DFT results

1. Sn₂BiNbO₆ (Pmm2, No. 25): DFT (PBEsol) cell volume per atom 16.3 Å³ per atom
2. 33R-SiC: WC cell volume per atom 10.5 Å³ per atom [experimental value: SiC (P3m1): volume = 10.34 Å³/atom (diffraction)]
3. W₃MoS₈ (Imm2, No. 44), -1% strain applied along the [100] axis: optB88-vdW cell volume per atom 18.2 Å³ per atom
4. NaCl-type SnSe, (110)-plane biaxial strain: -2.4%: PET-OMat-S (machine-learned potential) cell volume per atom 27.0 Å³ per atom [experimental value: unstrained SnSe (Fm-3m): volume = 27.27 Å³/atom (diffraction)]
5. LiAuTa₂O₆ (R3, No. 146): DFT (PBEsol) cell volume per atom 11.4 Å³ per atom
6. BaAl₂SnO₆ (R32, No. 155): DFT (PBEsol) cell volume per atom 11.1 Å³ per atom
7. CoNi₂Si₆ (I4/mmm, No. 139): GFN1-xTB (tight binding) (remark: doubtful: it relaxed to a cell whose proportions differ from the given one's by over 8%) cell volume per atom 14.6 Å³ per atom
8. LaIr5 (P6/mmm): PET-OMat-S (machine-learned potential) cell volume per atom 18.1 Å³ per atom [experimental value: volume = 17.68 Å³/atom (diffraction)]
9. TiHfCN (R3m, No. 160): r2SCAN meta-GGA cell volume per atom 11.0 Å³ per atom
10. ZrGeN₂ (R3̄m, No. 166): MACE-MPA-0 (machine-learned potential) cell volume per atom 13.6 Å³ per atom
11. YAgGe (P6̄2m, No. 189): DFT (PBEsol) cell volume per atom 19.9 Å³ per atom
12. Ca₂In₃As₃ (P4mm, No. 99): SevenNet-l3i5 (machine-learned potential) cell volume per atom 25.9 Å³ per atom
13. ZnAl₂SiN₄ (Pm, No. 6): DFT (PBEsol) cell volume per atom 10.4 Å³ per atom
14. Ti2NbAlC2 (P3m1), at 6 GPa: SevenNet-0 (machine-learned potential) cell volume per atom 12.7 Å³ per atom
15. rock-salt HfC: DFT (PBEsol) cell volume per atom 12.2 Å³ per atom
16. ZrTi₂N₃ (Immm, No. 71), -1% strain applied along the [010] axis: PET-MAD-S 1.6 (machine-learned potential) cell volume per atom 10.4 Å³ per atom
17. Ti3IrSi4 (Pm): MACE-MPA-0 (machine-learned potential) cell volume per atom 14.3 Å³ per atom
18. TiSiN₂O (P2₁, No. 4), (001)-plane biaxial strain: +1.5%: DFT-LDA cell volume per atom 14.0 Å³ per atom
19. Ge₃Si₃N₈ (Pm, No. 6): PET-OMat-S (machine-learned potential) cell volume per atom 11.6 Å³ per atom
20. W₃MoO₁₂ (Cmmm, No. 65): PET-OMat-S (machine-learned potential) cell volume per atom 14.2 Å³ per atom
21. InB5P2Sb4 (P3m1): MACE-MPA-0 (machine-learned potential) cell volume per atom 18.6 Å³ per atom
22. Sr₂ZnMoO₆ (Fm3̄m, No. 225): CHGNet 0.3.0+D3(BJ) (machine-learned potential) cell volume per atom 12.7 Å³ per atom [experimental value: Sr2ZnMoO6 (I4/m): volume = 12.46 Å³/atom (diffraction)]
23. MoSSe (P3̄m1, No. 164): PBE+D3(BJ) cell volume per atom 18.4 Å³ per atom
24. Pb₂TiCrO₆ (P4/mmm, No. 123): DFT-LDA cell volume per atom 11.3 Å³ per atom